Q: What does a hybrid's calculation of manganese's light (HSE06 ΔSCF on r²SCAN+U's structure, scaled to measurement) give for double perovskite SnMgLa2O6?
A: The emission energy E_em of Mn²⁺ is 1.73 eV.